First-principles data

Task: estimate the GGA-PBEsol result for FePtB (space group Ima2).
Answer: mass per unit volume 13.73 g/cm^3, avg. NN distance rNN 2.213 Å, lattice parameter a 4.589 Å, lattice parameter b 5.279 Å, unit-cell parameter c 5.227 Å and mean bond length between the Pt site and its 15 nearest neighbours 2.631 Å

Task: estimate the GGA-PBE result for CsLiClI (space group R3m).
Answer: mass per unit volume 3.539 g/cm^3, avg. NN distance rNN 3.102 Å, lattice parameter a 4.546 Å, unit-cell parameter c 23.77 Å and mean bond length between the Li site and its 6 nearest neighbours 3.020 Å

Q: What does DFT-LDA give for cubic In4Sb3P (space group P-43m, No. 215) (+0.75% axial strain in the [110] direction)?
A: The mass per unit volume is 5.684 g/cm^3, the avg. NN distance rNN is 2.657 Å, the shortest Sb–neighbor distance in the first coordination shell is 2.776 Å, the distance from Sb to its farthest first-shell neighbor is 2.782 Å and the mean lateral strain ε_lat is -0.229 %.

Task: estimate the r²SCAN result for monoclinic magnesium mercury sulfide MgHg3S4 (space group Pm, No. 6).
Answer: mass per unit volume 6.208 g/cm^3, avg. NN distance rNN 2.510 Å, lattice parameter a 6.768 Å, lattice parameter b 4.162 Å, unit-cell parameter c 7.164 Å and angle between the a and c axes of the conventional cell 90.04 °

Q: What does r²SCAN give for La2HfN2Se2 (space group P-6m2)?
A: The mass per unit volume is 7.143 g/cm^3, the avg. NN distance rNN is 2.525 Å, the lattice parameter a is 3.716 Å, the unit-cell parameter c is 12.49 Å and the mean bond length between the Se site and its 4 nearest neighbours is 2.861 Å.

Task: estimate the r²SCAN result for LiTiO3 (space group P4mm).
Answer: mass per unit volume 2.955 g/cm^3, avg. NN distance rNN 1.920 Å, lattice parameter a 3.867 Å, unit-cell parameter c 3.863 Å and mean bond length between the Li site and its 8 nearest neighbours 2.445 Å

Task: estimate the GGA-PBE result for trigonal intermetallic TiIr2Al3 (space group P-3m1, No. 164).
Answer: mass per unit volume 9.351 g/cm^3, avg. NN distance rNN 2.654 Å, lattice parameter a 2.875 Å, unit-cell parameter c 12.73 Å and mean bond length between the Ir site and its 12 nearest neighbours 2.745 Å

Task: estimate the GGA-PBE result for monoclinic In2B3Al3N8 (space group Pm, No. 6).
Answer: mass per unit volume 4.721 g/cm^3, avg. NN distance rNN 1.707 Å, lattice parameter a 5.257 Å, lattice parameter b 3.053 Å, unit-cell parameter c 9.972 Å and angle between the a and c axes of the conventional cell 90.01 °

Q: What does GGA-PBE give for CsCl-type RuSi (space group Pm-3m) (+2% biaxial strain in the (001) plane)?
A: The mass per unit volume is 8.234 g/cm^3, the avg. NN distance rNN is 2.568 Å, the shortest Si–neighbor distance in the first coordination shell is 2.568 Å, the distance from Si to its farthest first-shell neighbor is 2.568 Å and the lattice strain Δd/d0 of the (001) planes is -1.021 %.
In experiments on unstrained RuSi (β, B2, Pm-3m), the density is 8.5 g/cm³.

Task: estimate the GGA-PBEsol result for monoclinic La8N4Te3Se3 (space group Pm, No. 6).
Answer: mass per unit volume 6.338 g/cm^3, avg. NN distance rNN 2.617 Å, lattice parameter a 6.784 Å, lattice parameter b 4.155 Å, unit-cell parameter c 16.61 Å and angle between the a and c axes of the conventional cell 91.35 °

Task: estimate the GGA-PBEsol result for tetragonal intermetallic NiCoAl2 (space group P4/mmm, No. 123).
Answer: mass per unit volume 6.196 g/cm^3, avg. NN distance rNN 2.457 Å, lattice parameter a 2.822 Å, unit-cell parameter c 5.776 Å and mean bond length between the Ni site and its 8 nearest neighbours 2.476 Å

Task: estimate the GGA-PBEsol result for orthorhombic SbB2N3 (space group Cmc21, No. 36).
Answer: mass per unit volume 5.436 g/cm^3, avg. NN distance rNN 1.639 Å, lattice parameter a 2.674 Å, lattice parameter b 20.05 Å, unit-cell parameter c 4.225 Å and mean bond length between the Sb site and its 4 nearest neighbours 2.310 Å

Q: What does GGA-PBE give for rock-salt PbTe (-2% axial strain in the [001] direction)?
A: The mass per unit volume is 7.989 g/cm^3, the avg. NN distance rNN is 3.219 Å, the shortest Te–neighbor distance in the first coordination shell is 3.219 Å, the distance from Te to its farthest first-shell neighbor is 3.288 Å and the mean lateral strain ε_lat is 0.100 %.
When unstrained PbTe (cubic, Fm-3m) is measured, the density is 8242 kg/m³ (300 K).

Q: What does GGA-PBEsol give for orthorhombic GeSi2O6 (space group C222, No. 21)?
A: The mass per unit volume is 2.833 g/cm^3, the avg. NN distance rNN is 1.630 Å, the lattice parameter a is 5.143 Å, the lattice parameter b is 9.044 Å, the unit-cell parameter c is 5.667 Å and the mean bond length between the Ge site and its 4 nearest neighbours is 1.733 Å.

Task: estimate the r²SCAN result for cubic tantalum carbide TaC (space group F-43m, No. 216).
Answer: mass per unit volume 11.46 g/cm^3, avg. NN distance rNN 2.086 Å, lattice parameter a 4.818 Å and mean bond length between the Ta site and its 4 nearest neighbours 2.086 Å
Experimentally, TaC (Fm-3m) has a density of 14.7 g/cm³.

Q: What does GGA-PBE give for cubic Al4Sb3As (space group P-43m, No. 215)?
A: The mass per unit volume is 4.009 g/cm^3, the avg. NN distance rNN is 2.592 Å, the lattice parameter a is 6.101 Å and the mean bond length between the Sb site and its 4 nearest neighbours is 2.677 Å.

Task: estimate the GGA-PBE result for cubic hafnium titanium silicide HfTiSi (space group F-43m, No. 216).
Answer: mass per unit volume 6.925 g/cm^3, avg. NN distance rNN 2.706 Å, lattice parameter a 6.249 Å and mean bond length between the Ti site and its 8 nearest neighbours 2.706 Å

Q: What does GGA-PBEsol give for hexagonal K3ClBr2 (space group P-6m2, No. 187) (P-6m2-type order, 19% pairs of dissimilar atoms)?
A: The mass per unit volume is 2.569 g/cm^3, the avg. NN distance rNN is 3.223 Å, the lattice parameter a is 4.427 Å and the unit-cell parameter c is 23.80 Å.

Q: What does GGA-PBEsol give for MgCd5S6 (space group P3m1)?
A: The mass per unit volume is 4.408 g/cm^3, the avg. NN distance rNN is 2.505 Å, the lattice parameter a is 4.113 Å, the unit-cell parameter c is 20.02 Å and the mean bond length between the Cd site and its 4 nearest neighbours is 2.523 Å.

Task: estimate the rVV10 result for trigonal AlB2P3 (space group P3m1, No. 156).
Answer: mass per unit volume 2.385 g/cm^3, avg. NN distance rNN 2.070 Å, lattice parameter a 3.259 Å, unit-cell parameter c 21.42 Å and mean bond length between the P site and its 3 nearest neighbours 2.070 Å

Q: What does DFT-LDA give for TlAlPAs (space group R3m)?
A: The mass per unit volume is 5.794 g/cm^3, the avg. NN distance rNN is 2.466 Å, the lattice parameter a is 4.078 Å, the unit-cell parameter c is 20.13 Å and the mean bond length between the Tl site and its 4 nearest neighbours is 2.582 Å.

Q: What does r²SCAN give for trigonal titanium niobium tungsten carbide TiNbWC3 (space group P3m1, No. 156)?
A: The mass per unit volume is 9.425 g/cm^3, the avg. NN distance rNN is 2.187 Å, the lattice parameter a is 3.104 Å, the unit-cell parameter c is 7.615 Å and the mean bond length between the Ti site and its 6 nearest neighbours is 2.184 Å.

Q: What does r²SCAN give for tetragonal intermetallic BaCaPd4Bi4 (space group I4/mmm, No. 139)?
A: The mass per unit volume is 8.983 g/cm^3, the avg. NN distance rNN is 2.946 Å, the lattice parameter a is 6.424 Å, the unit-cell parameter c is 12.89 Å and the mean bond length between the Bi site and its 6 nearest neighbours is 2.930 Å.

Task: estimate the GGA-PBE result for antifluorite Li2Se (space group Fm-3m).
Answer: mass per unit volume 2.855 g/cm^3, avg. NN distance rNN 2.598 Å, lattice parameter a 6.000 Å and mean bond length between the Se site and its 8 nearest neighbours 2.598 Å
In experiments on it, the density is 2.91 g/cm³ and a = 6.017 Å (295 K).